According to DFT-HSE06, neutral Ca_Mg (4-fold site) in CaMg2AsSb (space group P3m1) (45-atom host supercell) has a theoretical largest energy gap near the Fermi level of 1.591 eV and a theoretical ε(lowest unoccupied) − ε(highest occupied) of 1.591 eV. According to SOGGA, beta-Ti3Au (space group Pm-3n) has an electronic density of states near the Fermi level (within about 0.4 eV) of 1.121 states/eV per atom. At the DFT-HSE06 level, a (110) film of Nb4Mo (~10 Å thick ({310} of the parent cubic lattice), outermost Nb replaced by W) shows a work function Φ of 4.08 eV. At the DFT-HSE06 level, the (100) facet of Cu2MnSiS4 (space group I-42m) (film 10.6 angstroms in thickness) shows a magnetic moment of 0.62 μ_B/atom. According to r2SCAN-L, neutral Va_P (site 3 of 3) in Mg5P8 (space group C2/m) (26-atom simulation cell, P-rich chemical potentials) (remark: doubtful: it includes the strain energy of another functional's geometry) has a formation enthalpy of 1.59 eV. At the PET-OMat-S (machine-learned potential) level, MnCo (space group P-3m1) shows a volume of 10.5 A^3/atom. At the SOGGA level, neutral Y_i in YPtSi (space group Pnma) (pure-element reservoirs, 24-atom supercell) shows a formation enthalpy of 4.97 eV. At the DFT-PBEsol level, the (110) facet of ordered Mg0.5Zn0.5Ag (space group Fm-3m) (film 6.8 angstroms in thickness) shows a γ_surf of 1.00 J/m^2. According to DFT-r2SCAN, a neutral Te vacancy (site 2 of 2) in NbWSe3Te (space group P3m1) (48-atom cell, from the pure elements) (remark: doubtful: it includes the strain energy of another functional's geometry) has a formation enthalpy of 2.06 eV. According to DFT-PBEsol, a neutral Pt-on-Fe antisite (site 2 of 2) in Fe2Pt (space group Pnma) (24-atom cell) has an electronic density of states near the Fermi level (within about 0.4 eV) of 1.016 states/eV per atom, a near-EF spin polarization of -27.89 %, a net magnetic moment of the simulation cell (spin only) of 43.4 μ_B and a maximum local spin moment of 2.789 μ_B. At the DFT-HSE06 level, neutral Va_O (next to 1 Ag, 2 Pt and 1 Sc) in ScAgPtO4 (space group Imma) (pure-element reservoirs, 28-atom supercell) (remark: doubtful: it includes the strain energy of another functional's geometry) shows a formation enthalpy of 2.49 eV. At the DFT-PBEsol level, the (101) facet of NdZnAsO (space group P4/nmm) (film 3.6 angstroms in thickness) shows an electron affinity χ of 3.72 eV. According to HISS, Nb4Co3IrPb4 (space group P-43m) has a volume of 18.3 A^3/atom. At the DFT (LDA) level, the (100) surface of Ru3Ir (space group Pmmn) (8.5 Å film) shows a work function Φ of 5.54 eV. According to DFT-r2SCAN, In_Si in Mg3ZnSi2O8 (space group P-3m1) (1 out of 6) (remark: doubtful) has a substitutional energy of 7.45 eV. According to r2SCAN+D3(BJ), MgOsO4 (space group Cmmm) has a directionally averaged hole effective mass (harmonic mean) of 1.389 m₀. At the BEEF-vdW level, neutral Co_Ir in Hf4IrCo3 (space group R-3m) (32-atom host supercell) shows an electronic density of states near the Fermi level (within about 0.4 eV) of 0.801 states/eV per atom, a near-EF spin polarization of 8.61 %, a net magnetic moment of the simulation cell (spin only) of 14.55 μ_B and a maximum local spin moment of 1.219 μ_B. According to DFT-PBEsol, CsScCdCl6 (space group P312) has a minimum optical phonon frequency ω_min at the Γ point (imaginary modes negative) of 41.97 cm^-1. At the DFT-PBEsol level, Ta_Hf in HfNbAu (space group P4/nmm) (1 out of 8) shows an electronic density of states near the Fermi level (within about 0.4 eV) of 0.763 states/eV per atom. At the r2SCAN+SOC level, the (110) facet of Ti5Ru3 (space group P4/mmm) (film 10.8 angstroms in thickness) shows a work function Φ of 4.38 eV. At the DFT-r2SCAN level, Bi_Si (site 4 of 5) in Si4C (space group C2) (1 out of 32) shows a unit-cell edge length a of 11.23 Å, a cell length b of 5.018 Å, a lattice constant c of 7.879 Å, an average bond length at the dopant site (2 nearest neighbors) of 2.428 Å and a volume change per atom of 2.674 %. At the DFT-r2SCAN level, La3Co2Ge4 (space group C2/m) shows a unit-cell edge length a of 11.57 Å, a cell length b of 4.197 Å and a lattice constant c of 8.266 Å. At the MACE-MPA-0 (machine-learned potential) level, ordered Mg0.5Cd0.5Se (space group I-42d) shows a K0 of 42 GPa. According to DFT-r2SCAN, the (100) facet of In3SbTe2 (space group Immm) (film 6.5 angstroms in thickness) has an average nearest-neighbor distance ⟨dNN⟩ of 2.968 Å, a slab thickness between the outermost nuclei of 4.624 Å and a shortest interatomic distance of 2.920 Å. According to PET-OMAD-S (machine-learned potential), the (11-20) facet of V3Ru3Ga2 (space group R3m) (film 6.3 angstroms in thickness) has a γ_surf of 2.35 J/m^2. According to r2SCAN+D4, a neutral O vacancy (site 3 of 4) in Rb4CuSi2O7 (space group P-1) (28-atom cell) has a net magnetic moment of the simulation cell (spin only) of 2 μ_B and a maximum local spin moment of 0.621 μ_B. According to DFT-PBEsol, Ca3SiO (space group Pm-3m) has a volume of 20.3 A^3/atom. In experiments on Ca3SiO (Pnma), the volume is 20.98 Å³/atom (diffraction). At the PBEsol0 level, neutral Mn_i in MgMnCo3O8 (space group C2) (26-atom host supercell) shows a net magnetic moment of the simulation cell (spin only) of 11 μ_B and a maximum local spin moment of 3.728 μ_B. According to DFT-PBEsol, the (11-20) facet of Zn2WMoN4 (space group P-6m2) (film 5.8 angstroms in thickness) (remark: doubtful) has a work function Φ of 4.08 eV. According to DFT-HSE06, neutral F_i in RbLiSiF6 (space group P312) (27-atom host supercell) has a theoretical largest energy gap near the Fermi level of 6.846 eV, a theoretical ε(lowest unoccupied) − ε(highest occupied) of 2.600 eV, a net magnetic moment of the simulation cell (spin only) of 1 μ_B and a maximum local spin moment of 0.951 μ_B. At the DFT-r2SCAN level, LaPtNi2 (space group C2/m) shows a unit-cell edge length a of 8.970 Å, a cell length b of 5.179 Å and a lattice constant c of 9.078 Å. According to DFT-PBEsol, the (11-20) surface of SnGe4S2Te3 (space group R3m) (8.1 Å film) has an electron affinity χ of 4.09 eV.